Q: What does DFT-r2SCAN give for Y20MnSi11 (Amm2) (remark: the magnetic order is undecided)?
A: The maximum on-site magnetic moment is 3.71 μB, the magnetization is 0.00 T, the absolute spin polarisation at the Fermi level is 17 % and the energetic preference for ferromagnetism over the lowest-lying alternative ordering is -1 meV per magnetic atom.

Task: estimate the DFT-r2SCAN result for La3Ga4 (No. 71).
Answer: bulk elastic modulus 56 GPa

Q: What does r2SCAN+U give for Ba3Fe3TaSi2O14 (No. 150)?
A: The enthalpy of formation is -2.8 eV per atom.

Q: What does DFT-r2SCAN give for La4RhAu3 (Pmm2)?
A: The atomic volume is 27 Å³/atom.

Task: estimate the DFT-r2SCAN result for a dilute Si solute in ScHf3N4 (Pm-3m).
Answer: ΔH_sol(Si on N site) 2.73 eV, ΔH_sol(Si on N site) at saturation 4.08 eV and misfit volume of substitutional silicon on the nitrogen sublattice 14.0 Å³

Q: What does G0W0 from r2SCAN (with r2SCAN's spin-orbit coupling added) give for Al2Te2S (No. 59)?
A: The calculated spin-orbit-corrected G0W0 minimum direct gap is 3.33 eV and the calculated G0W0+SOC direct–fundamental gap difference is 0.38 eV.

Q: What does r2SCAN+U give for Li4V5O10 (No. 1)?
A: The maximum on-site magnetic moment is 1.46 μB, the magnetization is 0.07 T and the energetic preference for ferromagnetism over the lowest-lying alternative ordering is -26 meV per magnetic atom.

Task: estimate the DFT-HSE06 result for Cu2SiSe2S (No. 36).
Answer: calculated energy gap 1.9 eV

Q: What does r2SCAN, without spin-orbit coupling, over all directions give for Ba2Y2O5 (Pbam)?
A: The conduction-band effective mass is 0.93 m₀.

Q: What does DFT-r2SCAN give for Be2Ge2As3P (C2)?
A: The atomic volume is 19 Å³/atom.

Task: estimate the DFT-HSE06 result for K2MgGeTe4 (No. 121).
Answer: calculated energy gap 1.3 eV

Task: estimate the DFT-HSE06 result for TmBiTe3 (No. 160) (remark: 4f levels left out).
Answer: calculated lowest direct bandgap 1.47 eV

Q: What does DFT-r2SCAN give for Nb5Ga2Sb(3 1 0) surface (No. 140)?
A: The work function φ is 4.0 eV.

Task: estimate the r2SCAN+U result for spinel zinc chromite.
Answer: atomic volume 10 Å³/atom
Experimentally, ZnCr2O4 (Fd-3m) has a volume of 10.32 Å³/atom (298 K, diffraction).

Q: What does DFT-r2SCAN give for Cd2SnSiP4 (No. 82) (remark: no self-trapped carrier was found)?
A: The E_ST(h⁺) is 0.00 eV.

Q: What does DFT-r2SCAN give for dimanganese arsenide (No. 129) (remark: the magnetic order is undecided)?
A: The maximum on-site magnetic moment is 3.99 μB, the magnetization is 0.00 T, the absolute spin polarisation at the Fermi level is 0.00 % and the energetic preference for ferromagnetism over the lowest-lying alternative ordering is -121 meV per magnetic atom.
Measurements on it find an ordered moment of 3.7 μB (Cu2Sb (C38) type, for Mn, 298 K, A site, neutron diffraction).

Q: What does r2SCAN+U give for Ti6Nb17MoO36 (No. 1) (remark: the magnetic order is undecided)?
A: The magnetic moment is 0.0 μ_B/atom.

Task: estimate the DFT-PBEsol result for Sc3SbSe2(1 0 -1) surface (No. 15).
Answer: surface energy 0.5 J m-2

Q: What does DFT-r2SCAN give for Ba2NiOsO6 (Fm-3m)?
A: The bulk elastic modulus is 146 GPa.

Q: What does r2SCANh give for Ag8SnAs7Se16 (No. 2)?
A: The enthalpy of formation is -0.1 eV per atom.

Q: What does DFT-r2SCAN give for β-lanthanum scandium borate?
A: The magnetic moment is 0.0 μ_B/atom.

Q: What does r2SCAN+rVV10 give for K3Bi2I6Br3(10-12) surface (No. 164) (remark: perhaps lowered by a distortion)?
A: The surface energy is 0.1 J m-2.

Task: estimate the DFT-r2SCAN result for Hf3Ta2Ge3(10-12) surface (No. 193).
Answer: surface energy 2.2 J m-2

Q: What does DFT-r2SCAN give for Pr2Ti3O8I2 (No. 60)?
A: The atomic volume is 17 Å³/atom.